At the LDA level, HfTi2WO8 in Imm2 shows a computed electronic band gap of 0.00 eV.

At the PBEsol level, GaAl5N3P3 in Cm (biaxial ε∥ = -1%, (001) plane) shows a computed electronic band gap of 0.30 eV.

At the TPSS level, cubic aluminum phosphide (+2.4% equibiaxial strain in (110), other strain components zero) shows an energy relative to the unstrained structure of 14.70 meV per atom and an average in-plane normal stress (+ tensile, − compressive) of 4.552 GPa.

According to PW91, RuNi in P4/mmm (using the RuIr cell parameters) has a net spin moment of 0.00 μB/atom.

According to GW (G₀W₀@PBE), anatase TiO2 in I41/amd (+2% uniaxial strain along [001], other dimensions held) has a computed minimum direct energy gap of 4.022 eV. When unstrained TiO2 (anatase, I41/amd) is measured, the smallest direct gap is 3.98 eV (experiment quoted from earlier work).

According to EAM (force field), Fe3Co2Ni in Cmmm (remark: doubtful: it relaxed to a cell whose proportions differ from the given one's by over 8%) has a compression modulus of 167 GPa.

According to PBE, Hf3ZrO8 in P-4m2 (remark: doubtful) has a direction-averaged hole mass mh (harmonic mean) of 1.159 mₑ.

At the SevenNet-l3i5+D3(BJ) (machine-learned potential) level, BaSrZrSnO6 in F-43m shows a volume per atom of 14.4 Å3/atom.